Computed values

[HSE06 hybrid DFT] YHf₂Rh₃ (space group P4/mmm, #123): calculated band gap = 0.00 eV
[HSE06 hybrid DFT] SrGa2S4 (space group Cccm), La substituting for Sr, 1 in 4: calculated widest gap near the Fermi level = 3.396 eV, calculated gap between filled and empty levels = 0.000 eV; vs expt.: undoped SrGa2S4 (orthorhombic layered, Fddd): band gap = 3.93 eV (powder, UV-vis-NIR diffuse reflectance)